AgW (Cmmm) / TPSS / calculated energy band gap: 0.0 eV
ReWTe4 (P-6m2) / vdW-DF-cx / calculated energy band gap: 0.0 eV
Al2GaN3 (P3m1) / GW (G0W0 from PBE) / calculated energy band gap: 4.2 eV [lab value: Al2GaN3 (alloy, P63mc): band gap = 4.87 eV (film, optical transmittance and reflectance)]
Co6TaTi (P4/mmm), +3% (100) biaxial strain / DFT (PBEsol) / calculated energy band gap: 0.0 eV
SrCaVO4 (I4mm) / r²SCAN+rVV10 / calculated energy band gap: 0.0 eV
cubic BaZrO3 (Pm-3m) / GW (G0W0 from PBE) / calculated energy band gap: 4.6 eV [lab value: band gap = 4.74 eV (cubic perovskite, UV-visible transmittance)]
ordered Mg0.25Zn0.75S (P3m1) / DFT (PBEsol) / calculated energy band gap: 2.3 eV [lab value: Mg0.25Zn0.75S (alloy, P63mc): band gap = 3.95 eV (film, 300 K, optical transmission)]
ordered Hf0.5Ti0.5N (P-3m1), lattice parameters set to HfMoN2 values / DFT (PBE) / calculated energy band gap: 0.0 eV
CdPtH6 (R-3), at 6 GPa / GW (G0W0 from PBEsol) / calculated energy band gap: 2.3 eV
BiCuSCl2 (Cmcm), +1% axial strain in the [100] direction / DFT-LDA / calculated energy band gap: 0.4 eV [lab value: unstrained BiCuSCl2 (Cmcm): band gap = 1.44 eV (polycrystal, optical transmission)]
ZrHf2S6 (P-3m1) / GW (G0W0 from PBE) / calculated energy band gap: 1.8 eV
ZrHf2Se5Te (Cm), -3% (100) biaxial strain / PBE+D3(BJ) / calculated energy band gap: 0.0 eV
TiC (Fm-3m), lattice parameters set to HfC values / rVV10 / calculated energy band gap: 0.0 eV
cubic CsO4Cl (F-43m) / HSE06 hybrid DFT / calculated energy band gap: 7.1 eV
Ni3PtSi4 (Pm) / DFT (PBE) / calculated energy band gap: 0.0 eV
Ta2Mo2S7Se (P3m1), lattice parameters set to Mo2V2S7Se values / DFT (PBE) / calculated energy band gap: 0.0 eV